DFT results

| Formula | Symmetry | System | lab value | Method | Remark | Result |
|---|---|---|---|---|---|---|
| spinel MoAg2O4 | - | - | - | HSE06 with spin-orbit coupling where it matters, at 300 K | - | density-of-states mass of the electrons in HSE06 1.00 mₑ |
| Co3SnSi2 | P1 | - | - | r2SCAN | - | magnetic moment 0.02 μB per atom |
| Hf2Zr2C3 | C2/m | - | - | r2SCAN | - | magnetic moment 0.00 μB per atom |
| monoclinic SnCs3Te3 | C2/c | - | SnCs3Te3 (monoclinic): density = 4.695 g/cm³ (single crystal, 223 K, calculated from lattice parameters, X-ray) | r2SCAN+rVV10 | - | density 4.67 g/cm³; energy above competing phases -102 meV/atom; cohesive energy 2.97 eV/atom |
| SrCuSF | P4/nmm | - | - | r2SCAN | - | formation energy -2.31 eV per atom |
| tetragonal Pt5Si2 | P4/mmm | - | - | r2SCAN | - | formation energy -0.51 eV per atom |
| GaTa4Te4Se4 | F-43m | (100) surface | - | PET-MAD, on structures that it relaxed and DFT didn't | on (100), O next to Ta, H to Te | barrier to splitting gaseous H2O by a learned potential, which relaxed the structures 0.56 eV; barrier to splitting adsorbed H2O by a learned potential, which relaxed the structures 1.33 eV; transition-state energy for splitting H2O by a learned potential, which relaxed the structures 0.56 eV; energy of H2O's fragments side by side by a learned potential, which relaxed the structures -0.13 eV |
| Na2Sn2Se3 | P21/c | - | - | r2SCAN+rVV10 | - | bulk modulus 24 GPa |
| trigonal BeRu3V2 | P-3m1 | - | - | r2SCAN | - | magnetic moment 0.00 μB per atom |
| orthorhombic Ir2Fe | Immm | - | - | r2SCAN | - | shear modulus 140 GPa; Young's modulus 359 GPa |
| monoclinic FeCa2N2 | C2/m | - | - | r2SCAN | - | formation energy -0.91 eV per atom |
| monoclinic Ru9CoTc3 | Pm | (301) surface | - | r2SCAN | - | surface energy 2.55 J/m² |
| BiPdSe | P213 | (100) surface | - | the study of adsorption in BEEF-vdW (on RPBE's structures) | - | spread of the adsorption energy of O over BEEF-vdW's ensemble 0.21 eV; spread of the adsorption energy of CO over BEEF-vdW's ensemble 0.12 eV; spread of the adsorption energy of O less that of CO over BEEF-vdW's ensemble 0.19 eV |
| orthorhombic Sc5Ge4 | Pnma | (100) surface | - | PBEsol | - | surface energy 1.38 J/m² |
| cubic Be3ZnSe4 | P-43m | - | - | a hybrid's calculation of manganese's light (HSE06 ΔSCF on r2SCAN+U's structure, scaled to measurement) | - | energy of Mn²⁺'s emission 2.038 eV |
| La2MgNiO6 | R-3 | - | - | r2SCAN+U | - | magnetic moment 0.00 μB per atom |
| rhombohedral SnLa2Sb | R-3m | - | - | r2SCAN+rVV10 | - | formation energy -1.09 eV per atom |
| tetragonal In2Ni9Gd | P4/mbm | - | - | r2SCAN | - | magnetic moment 0.00 μB per atom |
| GaHf6N3 | P21/m | (10-1) surface | - | r2SCAN | - | surface energy 1.96 J/m² |
| MnFeB3 | Cmcm | - | - | r2SCAN | - | density 6.04 g/cm³; energy above competing phases 29 meV/atom; cohesive energy 5.57 eV/atom; states at Fermi level 0.25 per eV per atom |
| fcc Ni | - | - | bulk modulus = 183 GPa (isothermal) | r2SCAN+rVV10 | - | bulk modulus 227 GPa |
| InGaS3 | Cmc21 | - | InGaS3 (P61): band gap = 2.73 eV (imaging spectroscopic ellipsometry) | G0W0 with spin-orbit coupling | - | calculated band gap 3.01 eV |
| monoclinic Co2Fe8Si | C2/m | (10-1) surface | - | r2SCAN | - | surface energy 2.36 J/m² |
| orthorhombic Au2SrGeSe4 | C2221 | - | - | r2SCAN+rVV10 | - | volume 25.5 Å³ per atom |